rhombohedral ordered In$_{0.6}$Al$_{0.4}$As$_{0.2}$Sb$_{0.8}$(11$\bar{2}$0) surface (space group R3m, rhombohedral), 8.9 Å thin film / r2SCAN meta-GGA / computed minimum direct band gap: 1.405 eV
monoclinic BiSbSeTe$_{2}$ (space group C2/m, monoclinic), 2D slab, 2 monolayers / r2SCAN+D3(BJ)-ATM / computed minimum direct band gap: 0.667 eV
In3Al2GaN6 (space group Cm), (010) surface, 5.0 Å film / PBE+D3 / computed minimum direct band gap: 0.649 eV
AgInI4 (space group P2/m) / DFT (PBE) / computed minimum direct band gap: 0.850 eV
trigonal ordered Mg$_{0.5}$Zn$_{0.5}$O (space group P3m1, trigonal) / PBE0@PBE / computed minimum direct band gap: 4.220 eV; vs observed: Mg0.5Zn0.5O (alloy, P63mc): band gap = 4.5 eV (film)
C (space group Fd-3m), (110) surface, 7.5 Å film, hydrogen-capped / HSE06@PBE / computed minimum direct band gap: 2.950 eV; vs observed: bulk C (Fd-3m): smallest direct gap = 7.3 eV (ultraviolet reflectance with Kramers-Kronig analysis)
rhombohedral CdZnNBr(11$\bar{2}$0) surface (space group R3m, rhombohedral), 6.9 Å thin film / SCAN / computed minimum direct band gap: 0.746 eV
KF, (001) surface slab, with a thickness of about 14 Å / HSE06@PBE / computed minimum direct band gap: 7.112 eV